revTPSS predicts that In<sub>3</sub>GaP<sub>3</sub>Bi (Cm) (remark: doubtful: it includes the strain energy of another functional's geometry) has an energy of formation of -0.04 eV/atom.
DSH predicts that monoclinic benzene (C<sub>6</sub>H<sub>6</sub>) (P2<sub>1</sub>/c) (at 4 GPa) has a calculated smallest direct gap of 6.452 eV.
HSE06 predicts that Cs2GeClBr3 (Immm) (-3% biaxial strain in the (001) plane) has a calculated band gap of 1.66 eV.
SevenNet-l3i5 (machine-learned potential) gives NbTiCo<sub>10</sub> (R-3) a lowest optical phonon at the zone centre (negative if imaginary) of 62.98 cm⁻¹.
PET-MAD-S 1.6 (machine-learned potential) predicts that Cd<sub>3</sub>Zn<sub>3</sub>Se<sub>5</sub>Te (P3m1) has a shear modulus (Hill average) of 20.03 GPa, a Young's modulus (Hill average) of 53.10 GPa, an elastic constant C11 of 76.95 GPa, an elastic constant C12 of 37.46 GPa, an elastic constant C13 of 33.13 GPa and an elastic constant C33 of 96.83 GPa.
MACE-MPA-0 (machine-learned potential) gives InBiSi2O7 (C2) a bulk modulus of 118 GPa.
PBEsol+SOC gives CrFe<sub>2</sub>ZnN (P4/mmm) a net moment of 0.63 μB/atom.
r2SCAN+rVV10 gives HfNbS<sub>3</sub>Te (P3m1) (+1.5% uniaxial strain along [1-100]) a mean transverse strain of -0.310 %.
PET-MAD-S 1.6 (machine-learned potential) predicts that Ca<sub>3</sub>Mg<sub>6</sub>BiSb<sub>2</sub>As<sub>3</sub> (P31m) has an elastic constant C44 of 33.22 GPa, a Poisson's ratio (Hill average) of 0.223, a longitudinal speed of sound in a polycrystal of 4.581 km/s, a transverse speed of sound in a polycrystal of 2.736 km/s and an elastic Debye temperature of 304.2 K.
r2SCAN+SOC predicts that Ba2LaCoO6 (Fm-3m) (-1% biaxial strain in the (001) plane) has a net moment of 0.20 μB/atom.
HSE06 predicts that La4Au3Zn (Pmm2) has a volume of 28.0 Å³/atom.
rev-vdW-DF2 predicts that Sc<sub>6</sub>MgZnO<sub>2</sub> (Fm-3m) (+1.6% biaxial strain in the (110) plane) has a density of states within about 0.2 eV of the Fermi level of 0.497 states/eV per atom.
PBEsol predicts that KCdPS4 (I-4) has a mean electron mass of 0.59 m_e.
r2SCAN predicts that TaAs (P-62m) has a volume of 19.9 Å³/atom.
RPA@r2SCAN gives monoclinic NiCo<sub>2</sub>Se<sub>4</sub> an energy of formation of -0.30 eV/atom.
TASK predicts that K2InSbI6 (R3) has a calculated band gap of 1.54 eV.
QSGW gives PbGe<sub>3</sub>Te<sub>4</sub> (R3m) (at 3 GPa) a calculated smallest direct gap of 0.752 eV and a median energy of the optical transitions of 2.149 eV.
r2SCAN predicts that Zr<sub>4</sub>FeNiAs<sub>2</sub> (Pm) has a volume of 17.7 Å³/atom.
SevenNet-0 (machine-learned potential) gives Co<sub>5</sub>CuAl<sub>6</sub> (Cmmm) (remark: without LO-TO splitting) a top optical phonon of 344 cm-1.
PBEsol predicts that UIr<sub>2</sub>Si<sub>2</sub> (P4/nmm) (remark: not the ground state) has a net moment of 0.21 μB/atom.
PBEsol predicts that SrMg3Ge8O20 (Pm) has a calculated smallest direct gap of 2.731 eV.
r2SCAN predicts that MgCdZn<sub>4</sub>Te<sub>6</sub> (Cm) has a calculated band gap of 1.83 eV.
PBEsol predicts that Ir<sub>3</sub>CuZn<sub>4</sub> (Fmmm) (remark: doubtful: it relaxed to a cell whose proportions differ from the given one's by over 8%) has a calculated band gap of 0.00 eV.
rVV10 predicts that PtV<sub>2</sub>S<sub>6</sub> (C2/m) (remark: without LO-TO splitting) has a top optical phonon of 398 cm-1.
EAM (force field) gives Co<sub>3</sub>PtNi<sub>2</sub> (P2/m) (+0.75% uniaxial strain along [010]) a volume of 11.5 Å³/atom.
GW (G₀W₀@HSE06) gives Ge<sub>4</sub>Zn<sub>2</sub>O<sub>4</sub>Br<sub>3</sub>Cl (P1) a calculated band gap of 3.91 eV.
PBEsol gives Mg2MnN3 (P-1) (remark: doubtful: the gap is so narrow that the bands may be crossed or inverted) a calculated band gap of 0.08 eV.
PBEsol gives In<sub>2</sub>S<sub>2</sub>Se (I4<sub>1</sub>md) a density of 4.068 g/cm³, a mean distance to the nearest neighbour of 2.483 Å, a lattice constant a of 7.331 Å, a lattice constant c of 11.32 Å and a mean distance from the In site to its 4 nearest neighbours of 2.516 Å.
rMS-RPBEl predicts that CrAl (Fd-3m) has a calculated smallest direct gap of 0.898 eV.
In the lab, unstrained Sr3Cr2O8 (monoclinic, orbitally ordered, C2/c) shows a saturation moment per atom of 0.1515 μB (single crystal, in a saturating field, 1.5 K, pulsed high-field magnetisation). r2SCAN gives Sr<sub>3</sub>Cr<sub>2</sub>O<sub>8</sub> (R-3m) (-0.75% uniaxial strain along [0001]) a net moment of 0.15 μB/atom.
r2SCAN predicts that Ga<sub>2</sub>B<sub>3</sub>NSb<sub>4</sub> (R3m) has a density of states within about 0.2 eV of the Fermi level of 0.263 states/eV per atom.
mBEEF gives a sheet of C<sub>3</sub>NH<sub>5</sub>Cl an ionization energy of 7.29 eV.